According to r2SCAN, MoFeNi2 in P4/mmm has a net moment of 1.06 μB per atom. At the r2SCAN level, monoclinic Mn$_{2}$PBr in No. 8 (+1% [100] uniaxial strain) shows a net moment of 0.00 μB per atom. At the PBEsol level, tetragonal PbAl$_{2}$Mn$_{2}$Si in No. 99 (ferromagnetic) shows a net moment of 0.51 μB per atom. At the PBE level, TiVO4 in I-4m2 (+3.6% biaxial strain in the (001) plane, other dimensions held) shows a net moment of 0.17 μB per atom. At the PBE+U level, tetragonal MnMgTe$_{2}$ in No. 115 shows a net moment of 0.00 μB per atom. At the rev-vdW-DF2 level, orthorhombic TiMnS$_{2}$Br$_{2}$ in No. 25 shows a net moment of 0.65 μB per atom. At the HSE06 level, NdBO3 in Pnma (at 3 GPa) shows a net moment of 0.60 μB per atom. According to PBEsol, hexagonal SnAuDy in No. 186 has a net moment of 1.59 μB per atom. At the LDA level, monoclinic OsNiCl$_{6}$ in No. 5 shows a net moment of 0.01 μB per atom. According to PBE, hexagonal Ru$_{3}$Co$_{5}$ in No. 187 has a net moment of 1.01 μB per atom. At the HSE06 level, tetragonal RuTiSr$_{2}$O$_{6}$ in No. 87 ((001) in-plane biaxial strain of +2.4%) shows a net moment of 0.20 μB per atom. At the LDA level, tetragonal Co$_{6}$TiTa in No. 123 (remark: doubtful) shows a net moment of 0.00 μB per atom. According to PBE, hexagonal ReWSe$_{2}$Te$_{2}$ in No. 187 has a net moment of 0.00 μB per atom. According to revPBE, tetragonal ordered Nb$_{0.5}$Ta$_{0.5}$Co in No. 123 has a net moment of 0.87 μB per atom. At the PW91 level, monoclinic VTi$_{2}$WO$_{8}$ in No. 12 (+1% (010) biaxial strain, out-of-plane dimension fixed) shows a net moment of 0.23 μB per atom. At the r2SCAN level, orthorhombic CrRb$_{2}$O$_{3}$ in No. 64 shows a net moment of 0.00 μB per atom. According to PBE, orthorhombic Ti$_{3}$NbO$_{8}$ in No. 21 ((001) in-plane biaxial strain of +1%) has a net moment of 0.04 μB per atom. According to PBE+U, rhombohedral BiTiLa$_{2}$O$_{6}$ in No. 146 has a net moment of 0.10 μB per atom. According to PBEsol, rhombohedral AlFeLa$_{2}$O$_{6}$ in No. 148 (+2.4% [1$\bar{1}$00] uniaxial strain) (remark: doubtful: the cells may be in different spin or electronic states, so their differences needn't come from the stated change) has a net moment of 0.50 μB per atom. According to r2SCAN, cubic NiCu$_{4}$F$_{7}$ in No. 216 has a net moment of 0.25 μB per atom. At the r2SCAN level, AgNiCrF6 in C2/c, No. 15 shows a net moment of 0.00 μB per atom. At the PBE+U level, tetragonal Zn$_{4}$MnEu$_{2}$ in No. 129 shows a net moment of 1.56 μB per atom. At the WC level, rhombohedral iron palladium in No. 166 ((10$\bar{1}$0) in-plane biaxial strain of -3%) shows a net moment of 1.61 μB per atom. Experiment gives unstrained Fe0.5Pd0.5 (alloy, Fm-3m) a saturation moment per atom of 1.586 μB. At the r2SCAN level, RuCoNi2Al4 in R-3m shows a net moment of 0.20 μB per atom.